Calculated properties

formula & symmetry & case & lab value & method & result \\
\hline
LaBr2 & R3m & sheet, 1 layer & - & vdW-DF-C09 & electronic DOS in a window of about ±0.2 eV centered on the Fermi energy 1.424 states/eV per atom \\
In$_3$CuAg$_3$(10$\bar{1}$0) & P6$_3$/mmc & film thickness 14.4 Å & - & r2SCAN+D3(BJ)-ATM & electronic DOS in a window of about ±0.2 eV centered on the Fermi energy 0.345 states/eV per atom \\
orthorhombic Hf2Cu2GeSiBiSb & #24 & - & - & r²SCAN & D$_{calc}$ 10.08 g cm⁻³; ⟨d$_{NN}$⟩ 2.696 Å; lattice constant a 5.402 Å; b-axis length 5.414 Å; unit-cell edge length c 20.62 Å; average nearest-neighbor distance around Sb (CN = 8) 2.809 Å \\
Ga$_2$In$_3$P$_3$Sb$_2$ & Cm & - & - & r²SCAN & heat of formation -0.3 eV/atom \\
Pt3In4 & R-3m & Ga substituting for In (7-fold site), 1 in 16 & - & r²SCAN & substitution energy E$_{sub}$ -0.1 eV \\
TiRuIr2O8 & Imm2 & - & - & r²SCAN & theoretical bandgap 0.0 eV \\
D019 SnMn$_3$ & - & - & ordered moment 3 μB (hexagonal, AB-stacked breathing kagome, for Mn, neutron diffraction) & HSE06 & electronic DOS in a window of about ±0.4 eV centered on the Fermi energy 0.504 states/eV per atom; spin polarization around the Fermi energy -56.97 %; largest atomic spin magnetic moment 4.141 μB \\
V-phase AlSc$_2$Si$_2$(100) & - & film thickness 16.4 Å & - & HSE06 & electronic DOS in a window of about ±0.2 eV centered on the Fermi energy 0.331 states/eV per atom \\